C4H14N12O2 (P21/c): calculated and measured properties

Volume: calculated: r2SCAN+rVV10 7.89 Å³/atom | measured: 8.35 Å³/atom (173 K, diffraction)